Computed values

Calculations on Na3SbO4 (space group P2/c) with r²SCAN yield a magnetic moment of 0.00 μB/atom.
With GGA-PBEsol, we obtain for PbTlPd (space group F-43m) a magnetic moment of 0.00 μB/atom.
With isotropic Eliashberg theory in PBEsol, we obtain for Bi2CoHf6 (space group P-62m) a superconducting critical temperature Tc from the isotropic Eliashberg equations of 0.4 K.
With r²SCAN, we obtain for Li2ZnGeS4 (space group Pmn21) an atomic volume of 19.9 Å³/atom. In experiments on Li2ZnGeS4 (Pc), the volume is 19.84 Å³/atom (296 K, diffraction).
With r²SCAN+rVV10, we obtain for rock-salt TlCl (space group Fm-3m) a static εr of 16.2. Experiment gives TlCl (Pm-3m) a static permittivity of 32.2 (293 K, at 1 to 100 kHz).
Calculations on HfCu2Tl2Te4 (space group C2/m) with r²SCAN+rVV10 yield a formation energy from the elements of -0.48 eV atom⁻¹.
Calculations on SnCaSb2 (space group P4/mmm) with GGA-PBEsol yield a ρ of 5.63 g cm⁻³ and a Fermi-level density of states of 0.84 per eV per atom.
With r²SCAN, we obtain for CdZnC2O6 (space group P-3) a shear elastic modulus of 44.2 GPa and a Young's modulus of 118 GPa.
Calculations on ScRbSe2 (space group R-3m) with r²SCAN, of the electrons alone yield a birefringence of 0.387 and a refraction index of 2.404.
Calculations on rock-salt InSe with phonons alone in PBEsol, at 300 K yield a 300 K mean free path of conduction electrons of 3.0 nm.
Calculations on Cs2MgBr4 (space group Pnma) with r²SCAN yield a formation energy from the elements of -1.94 eV atom⁻¹.
With r²SCAN, we obtain for ZrCdTl2S4 (space group C2/c) an atomic volume of 24.2 Å³/atom.
Calculations on NASICON-type Zr2Na4Ge3O12 with r²SCAN yield a ρ of 3.91 g cm⁻³, an energy relative to the most stable decomposition products of 14 meV/atom and an atomization energy per atom of 5.36 eV atom⁻¹.
With r²SCAN, we obtain for VNa5S4Cl2 (space group Amm2) an optical dielectric constant of 3.47.
Calculations on TaRbO3 (space group R3m) with HSE yield a calculated band-gap energy of 3.89 eV.
With r²SCAN, we obtain for SnCaSiO5 (space group C2/c) a static εr of 18.2. Measurements on it find a static permittivity of 11.4 (polycrystal, microwave dielectric measurement).
Calculations on Cs2Te3 (space group Cmc21) with r²SCAN+rVV10 with independent particles and HSE06's gap yield a high-frequency dielectric constant ε∞ in the independent-particle approximation of 7.52, a polarization anisotropy of the absorption onset of 0.38 eV, a maximum theoretical power conversion efficiency (PCE) of a solar absorber layer 500 nm thick of 29.3 % and an absorption coefficient at 589 nm of 23.06 per μm.
Calculations on orthorhombic PdS2 with r²SCAN yield a formation energy from the elements of -0.34 eV atom⁻¹. When it is measured, the formation enthalpy is -81 kJ/mol (298 K, thermochemical tables).
Calculations on SnOsNb (space group F-43m) with PBEsol, at 300 K with vibrations yield a vibrationally corrected PBEsol equilibrium volume at room temperature of 19.89 Å³/atom.
With r²SCAN+U, we obtain for UNi3O6 (space group R3) a maximum on-site magnetic moment of 1.69 Bohr magnetons, a spontaneous magnetization of 0.21 T and a lowest energy among non-FM spin configurations, referenced to FM of -9 meV per magnetic atom.
Calculations on MgAlSi (space group Pnma) with r²SCAN yield a solar absorptance of a flat surface of 33 %, a Q_LSP (−ε′/ε″) at 300 nm of 1.34, an optical reflectance for 300 nm light of 75 % and a T_vis (daylight, 10 nm thick film) of 18 %.
Calculations on Li3IrPd2 (space group P-3m1) with r²SCAN yield a magnetic moment of 0.00 μB/atom.
Calculations on AlLiRb2F6 (space group I4/mmm) with r²SCAN, of the electrons alone, at long wavelengths yield a refraction index of 1.451 and a birefringence of 0.001.
With r²SCAN+rVV10, we obtain for HfTiIr2As2 (space group R3m) an atomic volume of 17.9 Å³/atom.
With HSE, we obtain for SnCdBi2O6 (space group R3) a magnetic moment of 0.00 μB/atom.
Calculations on Cu2CsS2 (space group P4/mbm) with r²SCAN+rVV10 yield a ρ of 4.03 g cm⁻³, an atomization energy per atom of 3.67 eV atom⁻¹ and a Fermi-level density of states of 0.344 per eV per atom.
Calculations on Ca2ZnN2 (space group I4/mmm) with r²SCAN yield an optical dielectric constant of 5.73, a min. optical phonon freq. (Γ point) of 163 1/cm, a max. Gamma-point phonon frequency (incl. LO/TO splitting) of 794 1/cm and a mean infrared-active phonon frequency of 255 1/cm.
With r²SCAN, we obtain for WLi2O4 (space group Pnma) a formation energy from the elements of -2.34 eV atom⁻¹. Experimentally, WLi2O4 (hexagonal, R-3) has a formation enthalpy of -1603.7 kJ/mol (298 K).
With HSE, we obtain for TiO(SeO3) (space group P-1) a calculated band-gap energy of 3.81 eV.
Calculations on PbMgLi2 (space group Fm-3m) with r²SCAN yield an electron-phonon resistivity at 300 K of 19.4 micro-ohm cm.
Calculations on TaOBr3 (space group Immm) with HSE06+D3 yield an atomic volume of 26.4 Å³/atom.
Calculations on VLiCs2O4 (space group Cmc21) with r²SCAN+rVV10 yield an atomic volume of 18.4 Å³/atom. When VLiCs2O4 (Cmc21) is measured, the volume is 19.02 Å³/atom (diffraction).